DFT results

| Compound | Symmetry | System | observed | Functional | Remark | Result |
|---|---|---|---|---|---|---|
| rhombohedral Zn₃InAlO₆ | R3m, rhombohedral | ε_[11̄00] = -1.2%, uniaxial | - | r²SCAN | - | volume per atom 11.4 Å3/atom |
| rhombohedral Ge₂ZrTiO₆ | R3m, rhombohedral | ε_[0001] = +2.4%, uniaxial | - | PBEsol | - | lattice parameter along the a axis 5.606 Å; lattice constant c 14.60 Å; calculated density 4.767 g/cm^3; ⟨dNN⟩ 1.943 Å; minimum first-shell coordination distance d_min of Zr 1.983 Å; longest Zr bond length in the first coordination shell 2.248 Å |
| Ga4AlP5 | Imm2 | - | - | GFN1-xTB (tight binding) | - | volume per atom 22.3 Å3/atom |
| tetragonal NbTaCr₂N₂ | P4mm, tetragonal | - | - | r²SCAN | doubtful: the average over energy may be far from the value at the Fermi level itself, and can even change the other way | DOS near EF (about ±0.2 eV) 0.359 states/eV per atom |
| orthorhombic K₂PbSnICl₅ | Pmmm, orthorhombic | - | - | PET-MAD-S 1.6+D3(BJ) (machine-learned potential) | - | volume per atom 36.8 Å3/atom |
| 6H-SiC | P63mc | started as P63mc (form 2) | band gap 3.0 eV (6H, indirect) | PBE+D3 | - | theoretical bandgap energy 2.21 eV |
| monoclinic Sr₄ScNbO₈ | C2/m, monoclinic | - | - | PET-OMAD-S (machine-learned potential) | - | volume per atom 14.5 Å3/atom |
| α-WSi₂ | - | biaxial ε∥ = -1.2%, (001) plane | unstrained WSi2 (I4/mmm): volume 13.48 Å³/atom (diffraction) | PBE | - | volume per atom 13.4 Å3/atom |
| tetragonal FePtPd₆ | P4/mmm, tetragonal | - | - | SevenNet-l3i5 (machine-learned potential) | - | bulk modulus B 141 GPa |
| monoclinic Cd₂Mg₃Se₂Te₃ | Cm, monoclinic | - | - | PBE | - | volume per atom 32.2 Å3/atom |
| trigonal ScGe₂SbSe₅ | P3m1, trigonal | ε_[11̄00] = +3%, uniaxial | - | HSE06 | - | theoretical bandgap energy 0.97 eV |
| MnMg2In | Fm-3m | - | - | r²SCAN | - | elastic constant C12 46.90 GPa; elastic constant C44 41.86 GPa; largest on-site spin moment 4.041 μB; Voigt-Reuss-Hill Poisson ratio ν_VRH 0.342 |
| monoclinic ZrPdS₄ | P2/m, monoclinic | biaxial ε∥ = -1.2%, (100) plane | - | r2SCAN+rVV10 | - | E(ε) − E(0) 2.675 meV per atom; avg. in-plane stress (+ = tension) -1.749 GPa |
| trigonal PdZr₃Ni₂Si₃ | P3m1, trigonal | - | - | PBE | - | volume per atom 17.7 Å3/atom |
| trigonal Ga₃P₂As | P3m1, trigonal | - | - | PET-OMAD-S (machine-learned potential) | - | volume per atom 20.9 Å3/atom |
| In3Ga2AlSb6 | P3m1 | - | - | PET-MAD-S 1.6 (machine-learned potential) | - | bulk modulus B 46 GPa |
| trigonal Co₂NI | P3m1, trigonal | - | - | PBE | doubtful | volume per atom 15.7 Å3/atom |
| AgCrSe2 | R3m | - | volume 20.74 Å³/atom (300 K, diffraction) | CHGNet 0.3.0 (machine-learned potential) | - | volume per atom 21.4 Å3/atom |
| cubic SnO₂ | Fd3̄m, cubic | - | SnO2 (rutile, P42/mnm): band gap 3.5 eV | HSEsol | - | theoretical minimum direct energy gap 3.091 eV |
| MnZnTe2 | R3m | - | - | LAK | not the ground state | net magnetization 1.25 μ_B/atom |
| SnSSe | - | sheet, -1.6% biaxial strain in its plane | - | HSE06 | doubtful | CBM depth below vacuum 5.01 eV |
| rhombohedral ordered In₀.₅Ga₀.₅ | R3̄m, rhombohedral | - | - | LAK | doubtful | DOS near EF (about ±0.2 eV) 0.328 states/eV per atom; Fermi-surface average of vF 15.17 10⁵ m/s |
| monoclinic HfZrNb₂N₄ | P2/m, monoclinic | - | - | SevenNet-0 (machine-learned potential) | - | ΔEf -1.36 eV/atom |
| trigonal Hg₆S₅Se | P3̄m1, trigonal | using the Pb₆S₅Se cell parameters | - | PBEsol | - | ⟨dNN⟩ 2.818 Å; average Hg-site bond length (6 nearest neighbors) 2.980 Å |